Calculated properties

We ran PBE+D3(BJ) on LuCuF2Cl2 (P4mm) (remark: doubtful) and found that its direction-averaged hole mass mh (harmonic mean) is 0.955 m_0.
We ran DFT-PBEsol on Ga2LiPd (Pm-3m) and found that its cell volume per atom is 14 A^3/atom. In the lab, Ga2LiPd (Fm-3m) shows a volume of 13.87 Å³/atom (diffraction).
When CdInAlO4 (R3m) is calculated with DFT (LDA), the Debye temperature (elastic) is 353.6 K.
We ran DFT-PBEsol on ScNbGa2Sb2 (Amm2) and found that its maximum first-shell Nb–neighbour separation r_max is 2.906 Å.
When HfZrN2 (Fdd2) is calculated with PBE+rVV10L, the density of states within about 0.4 eV of the Fermi energy is 0.253 states/eV per atom.
We ran vdW-DF-cx on Fe2MnNi (R-3m) (remark: doubtful) and found that its net magnetic moment μ is 0.6 μB per atom.
We ran DFT (r2SCAN) on N6NbTa2V3 (P-6) (+2% biaxial strain in the (0001) plane) and found that its cell volume per atom is 11 A^3/atom.
We ran DFT (LDA) on MgO2Zn (P3m1) (+1% biaxial strain in the (0001) plane) and found that its direction-averaged hole mass mh (harmonic mean) is 0.918 m_0, its total energy per atom referenced to zero strain is 1.348 meV atom⁻¹ and its mean biaxial stress (tension positive) is 1.992 GPa.
We ran PET-MAD-S 1.6 (machine-learned potential) on Cd2FN (P-3m1) (remark: without LO-TO splitting) and found that its maximum zone-center phonon frequency (no LO-TO splitting) is 452 cm-1.
We ran PET-OMat-S (machine-learned potential) on AlGaSe3 (Imma) and found that its E_form is -0.5 eV atom⁻¹.
When CoFe2MnPt2 (P2/m) is calculated with PET-OMat-S (machine-learned potential), the G_VRH is 59.01 GPa and the E_Hill is 160.3 GPa.
When Cs2I3Rb (I4/mmm) (+3% uniaxial strain along [001], other dimensions held) is calculated with MACE-MPA-0+D3(BJ) (machine-learned potential), the total energy per atom referenced to zero strain is 3.461 meV atom⁻¹ and the σ (uniaxial, tension positive) is 0.649 GPa.
When wurtzite CdO (P63mc) is calculated with CHGNet 0.3.0 (machine-learned potential), the elastic tensor component C44 is 18.95 GPa, the isotropic Poisson ratio (VRH) is 0.420, the vL (polycrystal) is 4.277 km/s, the vt (polycrystal) is 1.589 km/s and the Debye temperature (elastic) is 208.4 K. In experiments on CdO (cubic, Fm-3m), the Debye temperature is 415 K.
We ran DFT-PBEsol on Si3Sn (Fmm2) (+3% uniaxial strain along [001], other dimensions held) and found that its mean nearest-neighbour distance is 2.440 Å, its shortest Sn–X distance (X in the first shell) is 2.578 Å and its maximum first-shell Sn–neighbour separation r_max is 2.650 Å.
We ran DFT (LDA) on a sheet of Sb2Te3 (+1% biaxial strain in its plane) and found that its mean nearest-neighbour distance is 3.007 Å, its z_max − z_min of the atomic positions is 7.246 Å, its shortest Te–X distance (X in the first shell) is 2.976 Å and its maximum first-shell Te–neighbour separation r_max is 3.130 Å.
We ran hybrid DFT (HSE06) on defect chalcopyrite zinc indium selenide and found that its computed Eg^dir is 1.948 eV. In experiments on ZnIn2Se4 (I-4), the smallest direct gap is 1.82 eV (thiogallate, 300 K, optical).
We ran DFT-PBEsol on F6InNa2Sc (Fm-3m) and found that its effective mass of electrons is 0.78 m_0.
When Mo2S3Te (P3m1) (-1.5% biaxial strain in the (0001) plane) is calculated with r2SCAN+D3(BJ), the effective mass of electrons is 0.61 m_0.
We ran SCAN on Hf3Zr5Si8 (Pm) and found that its density of states within about 0.4 eV of the Fermi energy is 0.277 states/eV per atom.
When rock-salt sodium bromide (Fm-3m) is calculated with PBE+D3(BJ), the computed electronic band gap is 4.3 eV. Experimentally, NaBr (Fm-3m) has a band gap of 7.5 eV (NaCl structure).
When KLiAgI3 (Pmm2) is calculated with SCAN (remark: doubtful: it includes the strain energy of another functional's geometry), the E_form is -1.2 eV atom⁻¹.
We ran DFT-PBE on a sheet of B2PN (+0.8% uniaxial strain along a shortest lattice vector) and found that its ionisation energy is 5.0 eV.
When Ga2N3Sc (P63mc) (+2.4% uniaxial strain along [11-20], other dimensions held) is calculated with CHGNet 0.3.0+D3(BJ) (machine-learned potential), the total energy per atom referenced to zero strain is 4.980 meV atom⁻¹ and the σ (uniaxial, tension positive) is 5.156 GPa.
When In4PAs2Sb (Pmm2) (+1.2% biaxial strain in the (001) plane) is calculated with DFT-PBEsol, the computed electronic band gap is 0.0 eV.
We ran PBE+rVV10L on FeRu (Cm) (remark: doubtful: it includes the strain energy of another functional's geometry) and found that its E_form is 0.2 eV atom⁻¹.
When Ge2HfO8Zr (I-4) is calculated with PBEsol+U (remark: doubtful), the direction-averaged hole mass mh (harmonic mean) is 1.447 m_0.
We ran PBE+rVV10L on Hf2S7SeTi2 (Cm) (remark: doubtful: it includes the strain energy of another functional's geometry) and found that its E_form is -1.4 eV atom⁻¹.
When AsSSe2Tl3 (Cm) (at 8 GPa) is calculated with DFT-PBEsol, the cell volume per atom is 23 A^3/atom.
When AsBrCdHg (R3m) is calculated with DFT (r2SCAN), the E_form is -0.3 eV atom⁻¹.
When C4GeSi5 (P3m1) is calculated with TPSS, the density of states within about 0.2 eV of the Fermi energy is 0.119 states/eV per atom.
We ran MACE-MPA-0 (machine-learned potential) on NbO4Zr (Pmc21) and found that its G_VRH is 59.24 GPa, its E_Hill is 155.9 GPa, its isotropic Poisson ratio (VRH) is 0.316, its vL (polycrystal) is 6.117 km/s, its vt (polycrystal) is 3.172 km/s and its Debye temperature (elastic) is 466.1 K.
We ran DFT-PBE on α-iron and found that its incompressibility is 188 GPa. Experimentally, it has a bulk modulus of 168.3 GPa (isothermal).